{"compound": "ordered CuGaSe0.5S1.5", "space_group": "C2", "system": "(11-1) face", "method": "DFT (r2SCAN)", "surface energy [J/m2]": 0.5}
{"compound": "YHf2N3", "space_group": "P63mc", "method": "DFT-PBEsol", "energy of formation [eV/atom]": -1.9}
{"compound": "CdI2-type SiS2", "system": "(0001) face", "method": "r2SCAN+rVV10", "surface energy [J/m2]": 0.1}
{"compound": "RbSbO3", "space_group": "R-3", "method": "r2SCAN+rVV10", "volume [Å³/atom]": 16}
{"compound": "GdCuHg7Cd3Te4Se8", "space_group": "P1", "method": "r2SCAN+rVV10", "volume [Å³/atom]": 30}
{"compound": "LiCuAl2Se4", "space_group": "Pc", "method": "r2SCAN+rVV10", "density [g/cm³]": 4.14, "energy above competing phases [meV/atom]": 9, "cohesive energy [eV/atom]": 3.99}
{"compound": "Y2Mg2NiCuBi4", "space_group": "R3m", "system": "(01-18) face", "method": "the study of adsorption in HSE06+D4 (starting from r2SCAN's structures)", "remark": "on one of two sides that nearly tie", "adsorption energy of H by HSE06+D4 [eV]": -0.15}
{"compound": "SiO2", "space_group": "I-43m", "method": "hybrid DFT (HSE06)", "computed least direct gap [eV]": 7.66, "measured": "SiO2 (P42/mnm): optical gap = 8.75 eV (single crystal, 290 K, optical absorption threshold)"}
{"compound": "Y3Pd5", "space_group": "Cmcm", "system": "(112) face", "method": "DFT (r2SCAN)", "surface energy [J/m2]": 1.3}
{"compound": "Ta4HgSe", "space_group": "Pmma", "method": "r2SCAN+rVV10", "volume [Å³/atom]": 19}
{"compound": "SrNi2AlSi", "space_group": "P4/nmm", "method": "DFT (r2SCAN)", "computed band gap [eV]": 0.0}
{"compound": "K2Na4RaBa2O6", "space_group": "P-3m1", "method": "r2SCAN+rVV10", "volume [Å³/atom]": 18}
{"compound": "BaTa18Mo16As4", "space_group": "P4/mmm", "method": "r2SCAN+rVV10", "volume [Å³/atom]": 18}
{"compound": "HgCd2F6", "space_group": "Immm", "system": "(010) face", "method": "r2SCAN+rVV10", "surface energy [J/m2]": 0.7}
{"compound": "GdGa18B5N24", "space_group": "P1", "method": "hybrid DFT (HSE06)", "computed band gap [eV]": 3.4}
{"compound": "V2W3O12", "space_group": "Cmm2", "system": "(010) face", "method": "DFT (r2SCAN)", "adsorption energy of CO by r2SCAN [eV]": -0.56}
{"compound": "La4Ti3O12", "space_group": "P-1", "method": "DFT (r2SCAN)", "density [g/cm³]": 6.11, "energy above competing phases [meV/atom]": 35, "cohesive energy [eV/atom]": 6.98}
{"compound": "LaNbO4", "space_group": "P21/c", "method": "r2SCAN+rVV10", "density [g/cm³]": 5.84, "cohesive energy [eV/atom]": 7.11, "measured": "LaNbO4 (monoclinic, C2/c): density = 5.906 g/cm³ (powder, X-ray density, XRD unit cell)"}
{"compound": "Ba3AgTeO6Cl", "space_group": "P21/m", "method": "DFT (r2SCAN)", "volume [Å³/atom]": 19}
{"compound": "SrLa2Sb5Se4S8", "space_group": "P1", "system": "(100) surface", "method": "DFT (r2SCAN)", "remark": "on the S side of (100), O next to La, H to S", "barrier to splitting adsorbed H2O in r2SCAN [eV]": 0.80, "transition-state energy for splitting H2O in r2SCAN [eV]": -0.09, "energy of H2O's fragments side by side in r2SCAN [eV]": -0.90}
{"compound": "LiAlS2", "space_group": "R-3m", "system": "(10-14) face", "method": "r2SCAN+rVV10", "surface energy [J/m2]": 0.5}
{"compound": "Cs4Co2W2N7", "space_group": "P-1", "method": "DFT (r2SCAN)", "density [g/cm³]": 5.59, "energy above competing phases [meV/atom]": 100, "cohesive energy [eV/atom]": 4.50}
{"compound": "Sn6SiO8", "space_group": "P63mc", "method": "HSE06 (on a learned potential's structures, which DFT didn't relax again where its forces were small, with any size correction from that potential's own relaxations, and in HSE06's lattice)", "migration barrier for interstitial Cu along the easiest path, by HSE06 [eV]": 1.52}
{"compound": "Na2Te", "space_group": "Fm-3m", "method": "r2SCAN+rVV10", "net moment [μB/atom]": 0.0}
{"compound": "PtRuO4", "space_group": "Cmmm", "method": "DFT (r2SCAN)", "net moment [μB/atom]": 0.0}
{"compound": "Th8Zn5Ga3Si10", "space_group": "Amm2", "system": "(113) surface", "method": "DFT (r2SCAN)", "surface energy [J/m2]": 1.1}
{"compound": "MoO3", "space_group": "Pcca", "method": "hybrid DFT (HSE06)", "computed band gap [eV]": 2.8, "measured": "MoO3 (α): band gap = 3.0 eV (approximate, reported values vary from 2.7 to 3.2 eV)"}
{"compound": "W3C2O2", "space_group": "R-3m", "system": "(11-20) surface", "method": "DFT (r2SCAN)", "surface energy [J/m2]": 3.5}
{"compound": "ordered Hg0.2Cd0.8Te", "space_group": "R3m", "system": "Sb substitutional on Te", "method": "r2SCAN+rVV10, against HSE06's band edges", "defect's deepest level, from the nearer band edge [eV]": 0.41, "defect's acceptor level, above the valence-band top [eV]": 0.41, "defect's classical barrier to capture [eV]": 0.53, "peak energy of the acceptor's emission [eV]": 0.50}
{"compound": "monoclinic Cu2SiS3", "method": "DFT (r2SCAN)", "energy of formation [eV/atom]": -0.6}
{"compound": "LiTi2N3", "space_group": "Fddd", "system": "(010) face", "method": "DFT (r2SCAN)", "surface energy [J/m2]": 1.1}
{"compound": "Ti5Si3O", "space_group": "P63/mcm", "system": "(10-11) surface", "method": "DFT (r2SCAN)", "work function [eV]": 3.6}